Within HSE06 hybrid DFT, Al2Cs3F6H3 in P6_3/m is found to have a calculated VBM–CBM gap of 4.79 eV.
Measurements on GaSe (P63/mmc) find a band gap of 2.0 eV. 2H β-gallium(II) selenide was studied in HSE06+D3, where its calculated VBM–CBM gap equals 1.76 eV.
Within r2SCAN meta-GGA, CMgNb2O2 in P-3m1 is found to have a calculated VBM–CBM gap of 0.00 eV.
Within r2SCAN+rVV10, Ta17Se3S4 in P4/nmm is found to have a calculated VBM–CBM gap of 0.00 eV.
alpha-silver vanadium trioxide was studied in G0W0 with spin-orbit coupling, where its calculated VBM–CBM gap equals 3.26 eV.
Within HSE06 hybrid DFT, Cs16O29W7 in P1 is found to have a calculated VBM–CBM gap of 3.46 eV.
Within HSE06 hybrid DFT, P15S2 in Pc is found to have a calculated VBM–CBM gap of 1.10 eV.
Within r2SCAN meta-GGA, As2C3Ta4 in P-3m1 is found to have a calculated VBM–CBM gap of 0.00 eV.
Within HSE06 hybrid DFT, Mg2N2Sr in P-3m1 is found to have a calculated VBM–CBM gap of 2.95 eV.
Cs3F3K2O8Sr2Ta2 in C2/m was studied in PBE0, where its calculated VBM–CBM gap equals 5.94 eV.
Within GW (G0W0 from HSE06), ordered Na0.5Li0.5InTe2 in R-3m (start: HSE06) is found to have a calculated VBM–CBM gap of 0.71 eV.
Be15Ge15In2N32 in P1 was studied in r2SCANh, where its calculated VBM–CBM gap equals 4.39 eV.
Within HSE06 hybrid DFT, Mn3O18Te3Y2 in P321 is found to have a calculated VBM–CBM gap of 4.01 eV.
LiBSe2 in I-42d was studied in HSE06 hybrid DFT, where its calculated VBM–CBM gap equals 2.76 eV.
MoO7ReTl in Cmc2_1 was studied in r2SCAN+U+rVV10, where its calculated VBM–CBM gap equals 2.51 eV.
Measurements on CdTiO3 (phase not stated) find a band gap of 2.8 eV. CdTiO3 in R3c was studied in r2SCAN meta-GGA, where its calculated VBM–CBM gap equals 3.08 eV.
Within HSE06 hybrid DFT, NaCu3Hf2O6 in C2/m is found to have a calculated VBM–CBM gap of 3.69 eV.
Experiment gives CdTe (F-43m) a band gap of 1.44 eV. Within HSE06 hybrid DFT, zinc-blende cadmium(II) telluride in F-43m is found to have a calculated VBM–CBM gap of 1.52 eV.
GeN2Sr in I-42d was studied in an optimally tuned hybrid with spin-orbit coupling, where its calculated VBM–CBM gap equals 4.16 eV.
Within r2SCAN+rVV10, Ba7BiGa2 in Cmc2_1 is found to have a calculated VBM–CBM gap of 0.00 eV.
Within HSE06 hybrid DFT, indium monochloride in F-43m is found to have a calculated VBM–CBM gap of 2.97 eV.
hafnium molybdate in P-3m1 was studied in HSE06 hybrid DFT, where its calculated VBM–CBM gap equals 4.79 eV.
Bi7O9Rb3Se3 in P6_3 was studied in r2SCAN meta-GGA, where its calculated VBM–CBM gap equals 2.13 eV.
Within HSE06 hybrid DFT, Ba2Ge3Ru in P-62m is found to have a calculated VBM–CBM gap of 0.00 eV.